Simulation summary

[PBEsol] rhombohedral InLiO2 in R-3m, arsenic-for-oxygen substitution, on 1 of 14 sublattice sites: calculated largest spacing between adjacent energy levels near the Fermi level = 1.059 eV, calculated occupied-unoccupied gap = 0.000 eV; vs observed: InLiO2 (I41/amd): optical gap 4.0 eV (from a Tauc plot, at an unstated temperature, by diffuse reflectance, on a powder)